Simulation summary

compound; symmetry; functional; remark; E_f [eV atom⁻¹]; measured
Li2AuCl3; #164; GGA-PBE; doubtful: it includes the strain energy of another functional's geometry; -1.14; -
Al2B2N3P; #25; PBE+D3(BJ); -; -0.46; -
Pb3ZrTi2O9; #65; r²SCAN; -; -2.61; -
InAlAsSb; #25; GGA-PBEsol; -; -0.18; -
TiPd; #166; optB88-vdW; -; -0.39; -
Cs2Na2Sb2O5; Cm; MACE-MPA-0 (machine-learned potential); -; -1.59; -
B3AlN3As; #156; PBEsol+D3(BJ); doubtful: it includes the strain energy of another functional's geometry; -0.89; -
Nd2HgSiO6; #123; GGA-PBEsol; -; -2.18; -
ordered Sn0.25Si0.75O2; #5; LDA; -; -2.61; -
In2MnF4; #139; GGA-PBEsol; -; -1.83; -
GaAlNP; R3m; GGA-PBE; -; -0.38; -
WMo2ReS8; #25; PBE+D3(BJ); -; -0.84; -
Cd2MnSn2; Imma; GGA-PBE; -; 0.16; -
LaGe2SbTe5; #156; PET-MAD-S 1.6 (machine-learned potential); doubtful: it includes the strain energy of another functional's geometry; -0.52; -
CaO3; #25; PBE+D3(BJ); -; -1.00; -
PdSe; #84; SCAN; doubtful: it includes the strain energy of another functional's geometry; -0.39; -
LuFeCo4Al7; Imm2; GGA-PBE; -; -0.46; -
Sn7SiC8; P3m1; rSCAN; doubtful: it includes the strain energy of another functional's geometry; 1.05; -
BaSrMgTeO6; #216; GGA-PBEsol; -; -2.43; -
Co7GeSi; #156; GGA-PBEsol; doubtful: it includes the strain energy of another functional's geometry; -0.15; -
ordered Mg7Al0.5Ga0.5; #38; PBE+D3(BJ)-ATM; doubtful: it includes the strain energy of another functional's geometry; -0.01; -
NaSc2AgO4; C2/m; GGA-PBE; -; -2.50; -
eta-MgZn2; P63/mmc; GGA-PBEsol; -; -0.14; formation enthalpy = -32.7 kJ/mol (298 K, tin solution calorimetry)
layered perovskite Sr2MoO4; -; GGA-PBEsol; -; -2.62; -
CuMgS2; #12; GGA-PBEsol; -; -0.73; -
ordered Pt3Sb0.5P0.5; #107; PET-OMAD-S (machine-learned potential); -; -0.11; -
Pt2BeGe; #225; r²SCAN; -; -0.27; -
Sr2CaZr3O9; #65; LDA; -; -3.61; -
Sr2HfSnO6; P4/mmm; r²SCAN; -; -3.04; -
Re3Fe3Pd2; #38; LAK; doubtful: it includes the strain energy of another functional's geometry; 0.33; -
CrMoC2; #123; MACE-MPA-0 (machine-learned potential); -; 0.17; -
RuNbO4; #65; r²SCAN; doubtful: it includes the strain energy of another functional's geometry; -2.08; -